Simulation summary

Mg2CdSeS2 (Cmc2_1), point defect Cu_i by r2SCAN+rVV10, against HSE06's band edges => position of the defect's donor level below E_CBM 0.43 eV, depth of the deepest CTL from the closest band edge 0.43 eV
BiAuO2 (Cmcm) by DFT-r2SCAN => ε∞ (r2SCAN) 6.73
MgIn2Se4 (R-3m) by r2SCAN+rVV10 => shear modulus 16 GPa, Young's modulus (Y) 41 GPa
ordered In0.5Al0.5Sb (P-4m2) by derived from a search for surface states (r2SCAN+rVV10) (remark: may differ on a face or cut of like energy) => fraction of the bulk semilocal band gap retained at the surface 77 %
BaAuAs(10-12) slab (P6_3/mmc) by DFT-r2SCAN => Ead (intact CO2, r2SCAN) -0.96 eV
ordered In0.5Ga0.5O(0001) slab (R32) by DFT-r2SCAN => ionization potential (IP) 4.10 eV
ferroelectric LiTaO3 by r2SCAN+rVV10 => enthalpy of formation -2.98 eV atom⁻¹ [observed: formation enthalpy = -1419.2 kJ/mol (hexagonal, 298 K)]
Ba2SbH (R-3m) by r2SCAN+rVV10 => magnetization M 0.00 μ_B/atom
Sr3P2 (R-3) by the study of doping limits (r2SCAN, against HSE06's band edges) => EF − EV at the p-type doping limit 0.87 eV, E_CBM − E_pin for n-type doping -0.89 eV
Hf35Ir (P-6m2), no spin by DFT-r2SCAN => enthalpy of formation -0.01 eV atom⁻¹
Ba3Fe10SnO20 (C2/m) by DFT-r2SCAN => K0 103 GPa
SrPdSn3(112) slab (I4mm), sites: 1 by RPA, on RPBE's structures => hydrogen adsorption energy in the random phase approximation 0.17 eV, CO adsorption energy (RPA) -0.38 eV, RPA adsorption energy of H relative to that of CO 0.55 eV
Hg4CdTeSe4 (I-4m2) by r2SCAN+rVV10 => volume per atom 30.0 Å³/atom
post-perovskite MgGeO3 (Cmcm) by G0W0@r2SCAN => theoretical direct–fundamental quasiparticle gap difference (G₀W₀, electron–hole interaction neglected) 0.03 eV
HfW2(001) slab (I4/mmm) by DFT-r2SCAN => specific surface energy 2.65 J m⁻²
CsCl-type ScZn by DFT-r2SCAN => magnetization M 0.00 μ_B/atom
BaNb4O6 (P4/mmm) by DFT-r2SCAN => K0 203 GPa
NaCl-type ScS(100) slab by r2SCAN+rVV10 => workfunction 2.78 eV
YCu2Ga3(100) slab (C2/m) by r2SCAN+rVV10 => workfunction 4.29 eV
TlSbTe2 (R-3m) by r2SCAN+rVV10 => volume per atom 33.5 Å³/atom [observed: volume = 32.93 Å³/atom (diffraction)]
Al6Ge5 (R-3c) by the study of doping limits (r2SCAN, against HSE06's band edges) => E_CBM − E_pin for n-type doping 0.10 eV, EF − EV at the p-type doping limit -0.27 eV
Zn3In2Se6(10-10) slab (R3) by r2SCAN+rVV10 => specific surface energy 0.59 J m⁻²
V6IrGa(110) slab (Pm-3) by DFT-r2SCAN => workfunction 4.09 eV
Cd3Te2Se (Imm2) by r2SCAN+rVV10 => theoretical density 5.73 g cm⁻³, ΔE vs. competing phases 8 meV atom⁻¹, cohesive energy (E_coh) 2.53 eV atom⁻¹